We ran DFT (r2SCAN) on Ba1 Ga1 Sn1 Zn2 [Fmm2, orthorhombic] and found that its atomic volume is 23.8 Å3/atom.
When Al1 B1 In2 P4 [Amm2, orthorhombic] is calculated with DFT (r2SCAN), the atomic volume is 20.5 Å3/atom.
We ran hybrid DFT (HSE06) on HfRhPtAl [I-4m2] and found that its atomic volume is 15.7 Å3/atom.
We ran DFT (PBEsol) on Ge1 N2 O1 Pb1 [Cm, monoclinic] and found that its atomic volume is 16.8 Å3/atom.
When Nb1 Rh2 W3 [Fmm2, orthorhombic] is calculated with DFT (r2SCAN), the atomic volume is 16.0 Å3/atom.
When Mg4 Ni1 Rh1 [P4/mmm, tetragonal] is calculated with DFT-LDA, the atomic volume is 16.0 Å3/atom.
We ran DFT (PBEsol) on Zn2BiSbO6 [R-3] and found that its atomic volume is 13.1 Å3/atom.
We ran hybrid DFT (HSE06) on Co1 Rh7 [Fm-3m, cubic] (remark: not the ground state) and found that its atomic volume is 13.5 Å3/atom.
When Ga2 Mg1 Se3 Te1 [P1, triclinic] (uniaxial strain ε = -0.75% along [010]) is calculated with DFT (PBEsol), the atomic volume is 26.5 Å3/atom.
We ran DFT (r2SCAN) on ordered In0.375Ga0.625As [R3m, rhombohedral] and found that its atomic volume is 24.9 Å3/atom.
When As2 In7 Sb5 [R3m, rhombohedral] (uniaxial strain ε = +0.75% along [11-20]) is calculated with DFT (PBEsol), the atomic volume is 32.9 Å3/atom.
We ran r2SCAN+D3(BJ) on eta-AuSn4 [Ccce] (+0.8% biaxial strain in the (001) plane) and found that its atomic volume is 25.2 Å3/atom. In experiments on unstrained AuSn4 (Aea2), the volume is 24.84 Å³/atom (diffraction).
When ordered Hg0.4Zn0.6S0.4Se0.6 [R3m, rhombohedral] is calculated with hybrid DFT (HSE06), the atomic volume is 24.2 Å3/atom.
We ran DFT-LDA on Co2 Ge2 Zr1 [I4/mmm, tetragonal] ((110) biaxial strain, ε = +0.8%) and found that its atomic volume is 13.9 Å3/atom.
We ran DFT (r2SCAN) on Au1 Bi1 Pb1 [F-43m, cubic] and found that its atomic volume is 28.7 Å3/atom.
We ran DFT-LDA on B1 InSe and found that its atomic volume is 23.8 Å3/atom.
We ran hybrid DFT (HSE06) on C2 Ta3 [P4/mbm, tetragonal] and found that its atomic volume is 11.9 Å3/atom.
We ran MACE-MPA-0 (machine-learned potential) on Zr4PdAg3 [P4/mmm] and found that its atomic volume is 19.7 Å3/atom.
We ran WC on Co2 Ru1 Ta2 V1 [C2/m, monoclinic] and found that its atomic volume is 13.6 Å3/atom.
We ran N12 on Ni1 V5 [Cmmm, orthorhombic] (pressure: 4.5 GPa) and found that its atomic volume is 12.2 Å3/atom.
We ran DFT (PBEsol) on SnGeSi2O8 [P2/m] and found that its atomic volume is 9.3 Å3/atom.
When Ga1 N2 Si1 V4 [P-6m2, hexagonal] is calculated with DFT (r2SCAN), the atomic volume is 11.3 Å3/atom.
We ran DFT (r2SCAN) on ordered ZnGePSb0.5As0.5 [P1, triclinic] and found that its atomic volume is 22.5 Å3/atom.
When Ba1 O3 [Aea2, orthorhombic] (pressure: 10 GPa) is calculated with r2SCAN+D3(BJ), the atomic volume is 14.5 Å3/atom.